Computed values

Formula, Space group, System, Functional, Result, experimental value
ordered Cd0.5Hg0.5S0.25Se0.75, P3m1, -, DFT (r2SCAN), cell length a 4.313 Å; c-axis lattice parameter 14.06 Å; calculated density 6.559 g/cc; mean NN distance 2.622 Å, -
ZnTlAlSeTe3, P1, -, hybrid DFT (HSE06), cell length a 5.962 Å; b lattice parameter 5.959 Å; c-axis lattice parameter 7.428 Å; calculated density 5.741 g/cc; mean NN distance 2.566 Å, -
Cu1 P3 Si2, Imm2, at a pressure of 6 GPa, DFT (r2SCAN), cell length a 3.622 Å; b lattice parameter 10.85 Å; c-axis lattice parameter 5.169 Å; calculated density 3.478 g/cc; mean NN distance 2.198 Å; shortest Cu–X distance (X in the first shell) 2.216 Å, -
Al1 As1 Ga2 P2, I-4m2, -, DFT (r2SCAN), cell length a 3.913 Å; c-axis lattice parameter 16.55 Å; calculated density 3.974 g/cc; mean NN distance 2.385 Å; shortest As–X distance (X in the first shell) 2.431 Å; maximum first-shell As–neighbour separation r_max 2.431 Å, -
niobium cobalt silicide NbCoSi, P4/nmm, -, DFT (r2SCAN), cell length a 3.595 Å; c-axis lattice parameter 6.199 Å; calculated density 7.457 g/cc; mean NN distance 2.402 Å, -
AuAgIn4 intermetallic, P4/mmm, -, DFT (r2SCAN), cell length a 4.666 Å; c-axis lattice parameter 6.569 Å; calculated density 8.873 g/cc; mean NN distance 2.852 Å, -
InGaZnO4, R3m, -2% biaxial strain in the (11-20) plane, DFT (r2SCAN), cell length a 3.289 Å; c-axis lattice parameter 25.29 Å; calculated density 6.468 g/cc; mean NN distance 1.966 Å; shortest In–X distance (X in the first shell) 2.157 Å; maximum first-shell In–neighbour separation r_max 2.200 Å, "InGaZnO4 (amorphous): density 5.9 g/cm³ (film, X-ray reflectivity)"
C1 Sc4 Se3, Cmmm, -, DFT (r2SCAN), cell length a 7.583 Å; b lattice parameter 10.62 Å; c-axis lattice parameter 3.666 Å; calculated density 4.822 g/cc; mean NN distance 2.493 Å, -
ordered Hf0.5Ti1.5MoPt, I4mm, (110)-plane biaxial strain: +2.4%, DFT (r2SCAN), cell length a 4.551 Å; c-axis lattice parameter 12.86 Å; calculated density 11.29 g/cc; mean NN distance 2.754 Å; shortest Ti–X distance (X in the first shell) 2.714 Å; maximum first-shell Ti–neighbour separation r_max 3.357 Å, -
LuBrI2, P21/m, -1.5% biaxial strain in the (010) plane, r2SCAN+D3(BJ), cell length a 8.082 Å; b lattice parameter 3.929 Å; c-axis lattice parameter 9.663 Å; calculated density 5.889 g/cc; mean NN distance 2.935 Å; shortest I–X distance (X in the first shell) 2.994 Å, -
lithium cadmium iodide Li2CdI4, P-42m, (001)-plane biaxial strain: +2.4%, DFT (r2SCAN), cell length a 6.604 Å; c-axis lattice parameter 6.062 Å; calculated density 3.982 g/cc; mean NN distance 2.793 Å; shortest I–X distance (X in the first shell) 2.788 Å; maximum first-shell I–neighbour separation r_max 2.821 Å, -
O7 Sb2 Sr2, Imma, (001)-plane biaxial strain: -0.8%, DFT (r2SCAN), cell length a 7.423 Å; b lattice parameter 10.32 Å; c-axis lattice parameter 7.754 Å; calculated density 5.937 g/cc; mean NN distance 2.050 Å; shortest O–X distance (X in the first shell) 1.933 Å, "O7 Sb2 Sr2 (Imma): a = 7.456, b = 10.371, c = 7.686 Å (powder, on the paper's own axes)"
Hg8SeTe7, P-42m, -, DFT-PBEsol, cell length a 6.465 Å; c-axis lattice parameter 12.92 Å; calculated density 7.923 g/cc; mean NN distance 2.774 Å, -
MgHg3RhNi intermetallic, C2/m, at a pressure of 12 GPa, DFT (r2SCAN), cell length a 5.692 Å; b lattice parameter 8.842 Å; c-axis lattice parameter 5.053 Å; calculated density 12.08 g/cc; mean NN distance 2.561 Å; shortest Ni–X distance (X in the first shell) 2.527 Å, -
RbBeCl3, Cmc21, +0.8% uniaxial strain along [001], DFT (r2SCAN), cell length a 6.911 Å; c-axis lattice parameter 5.805 Å; calculated density 2.457 g/cc; mean NN distance 2.276 Å; shortest Rb–X distance (X in the first shell) 3.368 Å; maximum first-shell Rb–neighbour separation r_max 3.874 Å, -
orthorhombic PtSi, Pnma, +2% uniaxial strain along [001], DFT (r2SCAN), cell length a 5.589 Å; b lattice parameter 3.583 Å; c-axis lattice parameter 6.062 Å; calculated density 12.21 g/cc; mean NN distance 2.419 Å; shortest Si–X distance (X in the first shell) 2.419 Å, "PtSi (oP8, Pnma): a = 5.93 Å (on the paper's own axes); unstrained PtSi (MnP type, Pnma): density 12.394 g/cm³ (X-ray density)"
ZrAgAl intermetallic, I4mm, -, DFT (r2SCAN), cell length a 3.061 Å; c-axis lattice parameter 11.65 Å; calculated density 6.878 g/cc; mean NN distance 2.792 Å, -
F6 N1 S2 Sb1, C2/m, at a pressure of 3 GPa, r2SCAN+D3(BJ), cell length a 9.318 Å; b lattice parameter 6.038 Å; calculated density 3.599 g/cc; mean NN distance 1.769 Å; shortest F–X distance (X in the first shell) 1.890 Å; maximum first-shell F–neighbour separation r_max 1.891 Å, "F6 N1 S2 Sb1 (C2/m): a = 9.74, b = 6.644, c = 5.334 Å (single crystal, 183.2 K, single-crystal X-ray diffraction, on the paper's own axes)"
ordered Cd0.25Zn0.75O, P-4m2, -, DFT (r2SCAN), cell length a 3.290 Å; c-axis lattice parameter 9.453 Å; calculated density 6.047 g/cc; mean NN distance 2.003 Å, -
magnesium aluminum tin oxide MgAl2SnO6, R3, (0001)-plane biaxial strain: +0.5%, DFT (r2SCAN), cell length a 5.036 Å; c-axis lattice parameter 13.36 Å; calculated density 4.975 g/cc; mean NN distance 1.907 Å; shortest Mg–X distance (X in the first shell) 2.042 Å; maximum first-shell Mg–neighbour separation r_max 2.148 Å, -
ZrPt2SSe5, P3m1, +1.5% uniaxial strain along [0001], r2SCAN+D3(BJ), cell length a 3.702 Å; c-axis lattice parameter 16.79 Å; calculated density 7.568 g/cc; mean NN distance 2.546 Å; shortest S–X distance (X in the first shell) 2.435 Å; maximum first-shell S–neighbour separation r_max 2.435 Å, -
BeZnSe2, R3m, +2% uniaxial strain along [0001], DFT (r2SCAN), cell length a 3.816 Å; c-axis lattice parameter 19.22 Å; calculated density 4.776 g/cc; mean NN distance 2.306 Å; shortest Zn–X distance (X in the first shell) 2.410 Å; maximum first-shell Zn–neighbour separation r_max 2.465 Å, -
ordered Ba0.5Sr0.5HfO3, R3, -, DFT (r2SCAN), cell length a 5.686 Å; c-axis lattice parameter 16.53 Å; calculated density 7.297 g/cc; mean NN distance 2.152 Å; shortest O–X distance (X in the first shell) 2.050 Å; maximum first-shell O–neighbour separation r_max 2.155 Å, -
half-Heusler HfRuSb, -, -, DFT (r2SCAN), cell length a 6.284 Å; calculated density 10.74 g/cc; mean NN distance 2.721 Å; average distance d_avg from Hf to the 4 nearest atoms 2.721 Å, -